compound; symmetry; system; functional; remark; result; experimental value
NiTi; P21/m; -3% biaxial strain in the (010) plane; DFT (PBE); without LO-TO splitting; highest phonon wavenumber at q = 0 (without LO–TO splitting) 258 cm-1; -
CsCl-type MnHg; Pm-3m; -; DFT (PBEsol); "not the ground state; doubtful"; bulk modulus B 93 GPa; -
AgNbO3; Pm-3m; -; BLYP; doubtful: the differences between the cells may be largely numerical noise or rounding; hole conductivity effective mass (directional harmonic mean) 1.642 m0; -
InS; -; ultrathin sheet, in-plane uniaxial ε = +3.2%, ⊥ shortest lattice translation, other dimensions kept constant; DFT (LDA); -; average electron effective mass 0.21 m0; -
monoclinic Ru2PtNiSi4; Pm; -; MACE-MPA-0 (machine-learned potential); -; bulk modulus B 188 GPa; -
trigonal ordered Mg0.5Zn0.5O; P3m1; under biaxial strain of +1.5% in the (0001) plane; DFT (PBEsol); -; calculated band-gap energy 1.83 eV; Mg0.5Zn0.5O (alloy, P63mc): band gap 4.5 eV (film)
CsCl-type MgAu; -; -; EAM (force field); without LO-TO splitting; highest phonon wavenumber at q = 0 (without LO–TO splitting) 255 cm-1; -
L10 PdZn; P4/mmm; -; DFT (r2SCAN); doubtful: it includes the strain energy of another functional's geometry; heat of formation -0.58 eV atom⁻¹; -
wurtzite CdS; -; -; DFT (PBEsol); -; volume 24.6 Å³ per atom; volume 25.12 Å³/atom (diffraction)
Sr2TaSnO6; P4/mmm; -; DFT (PBE); doubtful; D(E) averaged from about 0.2 eV below to about 0.2 eV above EF 0.110 states/eV per atom; -
trigonal ordered In0.5Ga0.5N; P3m1; +3% axial strain in the [11-20] direction; DFT (PBE); -; volume 14.1 Å³ per atom; -
tetragonal ordered Sn0.25Ge0.75; P-4m2; -; DFT (r2SCAN); -; D(E) averaged from about 0.2 eV below to about 0.2 eV above EF 0.026 states/eV per atom; -
HfTi4Cr2N7; R3m; -; MACE-MPA-0 (machine-learned potential); -; "modulus of rigidity (Hill average) 122.0 GPa; VRH Young's modulus 310.9 GPa; stiffness matrix element C11 398.1 GPa; stiffness matrix element C12 143.3 GPa; stiffness matrix element C13 158.7 GPa; stiffness matrix element C33 351.7 GPa"; -
ZrTiO4; I-4m2; -; DFT (PBE); -; volume 13.2 Å³ per atom; -
V2AlC MAX phase; P63/mmc; +3% uniaxial strain along [0001], other dimensions held; revTPSS; -; D(E) averaged from about 0.2 eV below to about 0.2 eV above EF 0.577 states/eV per atom; -
L10 PtFe; P4/mmm; -; DFT (PBE); -; net spin moment 1.64 Bohr magnetons per atom; net moment 1.7 μB/atom